Calculated properties

| compound | symmetry | system | functional | remark | result | experimental value |
|---|---|---|---|---|---|---|
| Mg3Pb2HgS6 | P3m1 | on the lattice of Mg3Cd2HgS6 | HSE06 hybrid DFT | - | mean distance to the nearest neighbour 2.461 Å; mean distance from the Pb site to its 4 nearest neighbours 2.747 Å | - |
| trigonal TaNb2N3 | P31m | - | rev-vdW-DF2 | - | density of states within about 0.4 eV of the Fermi level 0.333 states/eV per atom | - |
| Sr3Se2Te | P-3m1 | - | SOGGA | - | hole mass (harmonic mean over directions) 0.406 m_e; shear modulus (Hill average) 26.47 GPa; Young's modulus (Hill average) 65.67 GPa; elastic constant C11 75.11 GPa; elastic constant C12 21.38 GPa | - |
| HfSn3S6Te2 | P3m1 | - | DFT-LDA | - | density of states within about 0.4 eV of the Fermi level 0.230 states/eV per atom | - |
| LaScO3 | R3c | - | r2SCAN meta-GGA | - | shear modulus (Hill average) 78.44 GPa; Young's modulus (Hill average) 197.0 GPa; elastic constant C11 300.2 GPa; elastic constant C12 134.5 GPa; elastic constant C13 74.58 GPa | - |
| monoclinic NbV3O10 | Pm | - | MACE-MPA-0+D3(BJ) (machine-learned potential) | - | elastic Debye temperature 448.2 K | - |
| orthorhombic AgNbSe3 | Cmcm | - | GGA-PBEsol | - | formation energy -0.57 eV per atom | - |
| Zn7P | Fm-3m | - | MS2 | - | density of states within about 0.2 eV of the Fermi level 0.301 states/eV per atom | - |
| rhombohedral CsK3H4S4 | R3m | - | r2SCAN meta-GGA | - | mean electronic relative permittivity 2.703; long-wavelength refractive index (mean over directions) 1.644; birefringence (extraordinary less ordinary index) -0.066 | - |
| orthorhombic Ca2Pd2Si | Immm | - | HSE06 hybrid DFT | doubtful: it includes the strain energy of another functional's geometry | formation energy -0.84 eV per atom | - |
| chalcopyrite copper gallium sulfide | - | uniaxial [110] strain of -3% | HSE06 hybrid DFT | - | lattice constant a 5.284 Å; lattice constant c 10.72 Å; density 4.383 g/cm³; mean distance to the nearest neighbour 2.289 Å; shortest distance from Ga to its first shell of neighbours 2.283 Å; longest distance from Ga to its first shell of neighbours 2.292 Å | unstrained CuGaS2 (chalcopyrite, I-42d): a = 5.36, c = 10.49 Å (298 K); unstrained CuGaS2 (gallite, I-42d): density 4.35 g/cm³ (calculated from X-ray cell) |
| rhombohedral Cd3GeI8 | R-3m | - | r2SCAN+rVV10 | - | lowest optical phonon at the zone centre (negative if imaginary) 38.22 cm⁻¹ | - |
| trigonal Mg2Hf4CN | P-3m1 | at the lattice parameters of Mg2Ti4CN | r2SCAN meta-GGA | - | phonon-limited resistivity at 300 K 22.8 μΩ cm | - |
| tetragonal Bi3S3O2 | I4/mmm | ε_biax = +0.8% in the (001) plane | PET-OMat-S+D3(BJ) (machine-learned potential) | - | volume 20.6 Å³ per atom | unstrained Bi3S3O2 (I4/mmm): volume 20.31 Å³/atom (diffraction) |
| Hf4InPC2 | P-6m2 | - | PET-MAD-S 1.6 (machine-learned potential) | - | lowest optical phonon at the zone centre (negative if imaginary) 53.76 cm⁻¹ | - |
| monoclinic Li4Sr3SnSiN6 | Cm | - | HSE06 hybrid DFT | - | calculated smallest direct gap 3.350 eV | - |
| trigonal Cs3F2I | P-3m1 | - | HSE06 hybrid DFT | - | density 4.338 g/cm³; mean distance to the nearest neighbour 3.218 Å; lattice constant a 4.604 Å; lattice constant c 11.75 Å; mean distance from the F site to its 6 nearest neighbours 3.113 Å | - |
| MgPd2Zn | Cmmm | - | r2SCAN meta-GGA | - | electron-phonon coupling constant λ 0.183; electrons' mean free path at 300 K 27.72 nm | - |
| tetragonal Ba2IBr3 | P-4m2 | - | PBEsol+D3 | - | volume 38.6 Å³ per atom | - |
| monoclinic ZnPbBiSb | Cc | - | vdW-DF-C09 | - | volume 34.0 Å³ per atom | - |
| monoclinic AsNO | Cc | - | DFT-LDA | - | calculated band gap 2.52 eV | - |
| cubic Cs2KMoBr6 | Fm-3m | - | r2SCAN meta-GGA | - | magnetic moment 0.30 μB per atom | - |
| L12 TiPd3 | - | ε_biax = -2% in the (001) plane | MEAM (force field) | - | energy relative to the unstrained cell 5.640 meV/atom; mean in-plane stress, positive in tension -3.248 GPa | - |
| tetragonal Mo3W2Ru | P4/mmm | - | HSE06 hybrid DFT | - | calculated band gap 0.00 eV | - |
| rhombohedral In3AlSe6 | R3 | at the lattice parameters of In3AlS6 | r2SCAN meta-GGA | without LO-TO splitting | highest zone-center phonon 352 cm⁻¹ | - |
| CsNaOsO4 | I-4 | on the lattice of RbNaOsO4 | GGA-PBEsol | - | lowest optical phonon at the zone centre (negative if imaginary) 76.01 cm⁻¹ | - |
| rhombohedral TaWTi2C4 | R3m | - | vdW-DF3-opt1 | - | volume 10.3 Å³ per atom | - |
| monoclinic NaInSTe | Cc | - | PET-MAD-S 1.6+D3(BJ) (machine-learned potential) | without LO-TO splitting | highest zone-center phonon 322 cm⁻¹ | - |
| monoclinic Cu2HfS3 | C2/m | - | GGA-PBEsol | - | volume 17.8 Å³ per atom | - |
| W2IrPt | I4/mmm | - | r2SCAN+SOC | - | density of states within about 0.2 eV of the Fermi level 0.545 states/eV per atom; mean Fermi velocity 5.130 10⁵ m/s; energy relative to the Pmm2 structure 43.69 meV/atom | - |
| tetragonal CuIn2AsSe2 | I-4m2 | ε_biax = +3% in the (001) plane | WC | - | lowest optical phonon at the zone centre (negative if imaginary) 41.36 cm⁻¹ | - |
| hexagonal Au3Ag2In | P-6m2 | [11-20], [0001] shear strain component = +2.25% | PET-OMAD-S (machine-learned potential) | without LO-TO splitting | highest zone-center phonon 169 cm⁻¹ | - |